Calculated properties

According to DFT (PBE), MnFeP2O6 (Cm) has a volume per atom of 16 Å3/atom.

According to DFT (PBE), titanium monosilicide (Cmmm, no. 65) (-1.5% (001) biaxial strain) has a volume per atom of 14 Å3/atom.

According to PET-OMat-S (machine-learned potential), MgLi5P (P4/mmm, no. 123) has a volume per atom of 18 Å3/atom.

According to DFT (PBEsol), CaTi2ZrO6 (Fm-3m, no. 225) has a volume per atom of 11 Å3/atom.

According to PET-OMat-S (machine-learned potential), Hf2Nb2CN3 (Pm, no. 6) has a volume per atom of 12 Å3/atom.

At the PET-MAD-S 1.6 (machine-learned potential) level, Ta2SnPbS4 (P-6m2) shows a volume per atom of 22 Å3/atom.

As measured, ZnO (P63mc) has a volume of 11.90 Å³/atom (298 K, diffraction). According to PBE+D3(BJ), wurtzite zinc oxide (P63mc, no. 186) has a volume per atom of 12 Å3/atom.

According to DFT (PBE), GaAl2P3 (Cc, no. 9) has a volume per atom of 21 Å3/atom.

At the rev-vdW-DF2 level, SnWSe4 (P3m1, no. 156) (at 4 GPa) shows a volume per atom of 22 Å3/atom.

Experimentally, BaHCl (P4/nmm) has a volume of 23.32 Å³/atom (diffraction). According to DFT (PBE), barium hydride chloride (P4/nmm, no. 129) has a volume per atom of 24 Å3/atom.

At the PBE+D3(BJ) level, ZnSnO2 (P4mm) (remark: doubtful) shows a volume per atom of 17 Å3/atom.

At the DFT (PBE) level, Mo6C5 (C2/m, no. 12) shows a volume per atom of 11 Å3/atom.

As measured, SnO2 (P42/mnm) has a volume of 11.92 Å³/atom (diffraction). At the PET-MAD-S 1.6 (machine-learned potential) level, rutile tin dioxide (P42/mnm, no. 136) shows a volume per atom of 12 Å3/atom.

At the MACE-MPA-0 (machine-learned potential) level, ordered Ge1.5Si1.5N4 (Pm, no. 6) (-1% [001] uniaxial strain) shows a volume per atom of 12 Å3/atom.

According to PET-OMat-S (machine-learned potential), Ga2AlSbAs2 (P3m1, no. 156) has a volume per atom of 26 Å3/atom.

At the DFT (PBEsol) level, ordered Hf0.25Zr0.75O2 (Pmmm, no. 47) shows a volume per atom of 11 Å3/atom.

Experiment gives unstrained WP2 (C2/m) a volume of 14.60 Å³/atom (diffraction). At the PET-OMat-S (machine-learned potential) level, alpha-tungsten diphosphide (-2.25% [100] uniaxial strain) shows a volume per atom of 15 Å3/atom.

Measurements on AgBr (Fm-3m) find a volume of 24.07 Å³/atom (diffraction). At the DFT (LDA) level, rock-salt AgBr (Fm-3m) shows a volume per atom of 22 Å3/atom.

Experiment gives unstrained ScAl3C3 (P63/mmc) a volume of 11.68 Å³/atom (diffraction). According to DFT (LDA), ScAl3C3 (P63/mmc) (+2.25% biaxial strain in the (0001) plane) has a volume per atom of 12 Å3/atom.

According to SevenNet-l3i5 (machine-learned potential), Co3InN (Pm-3m) has a volume per atom of 11 Å3/atom.

In experiments on NdAlO3 (R-3c), the volume is 10.69 Å³/atom (diffraction). At the DFT (r2SCAN) level, neodymium aluminate (R-3c, no. 167) (remark: doubtful: the cell isn't fully relaxed) shows a volume per atom of 11 Å3/atom.

At the DFT (LDA) level, GeBi2Se2Te2 (I-4m2, no. 119) shows a volume per atom of 29 Å3/atom.

As measured, unstrained Bi2Te3 (R-3m) has a volume of 33.95 Å³/atom (diffraction). According to DFT (LDA), bismuth telluride (R-3m, no. 166) (-2.25% (0001) biaxial strain) has a volume per atom of 32 Å3/atom.

At the SevenNet-0 (machine-learned potential) level, Ca2AuGaO4 (P4/mmm) shows a volume per atom of 14 Å3/atom.

According to DFT (PBEsol), WTi3O8 (C222, no. 21) (+3% (010) biaxial strain) has a volume per atom of 12 Å3/atom.

According to rSCAN, Pb2SnSe3 (I4/mmm, no. 139) (at 2 GPa) has a volume per atom of 28 Å3/atom.

According to MACE-MPA-0 (machine-learned potential), ordered Hf0.5Zr0.5O2 (P21, no. 4) (-1.5% (010) biaxial strain) has a volume per atom of 11 Å3/atom.

At the rigid-ion Morse (force field) level, MgZnO2 (P3m1) (+3% biaxial strain in the (11-20) plane) shows a volume per atom of 12 Å3/atom.

At the DFT (r2SCAN) level, GaAl3As3P (R3m, no. 160) shows a volume per atom of 22 Å3/atom.

According to PET-OMat-S (machine-learned potential), B2SbP (P-4m2, no. 115) has a volume per atom of 15 Å3/atom.

At the SevenNet-l3i5 (machine-learned potential) level, ScPb2NbO6 (P4/mmm) shows a volume per atom of 14 Å3/atom.

According to DFT (PBE), Co2NiSi6 (Cmcm, no. 63) has a volume per atom of 13 Å3/atom.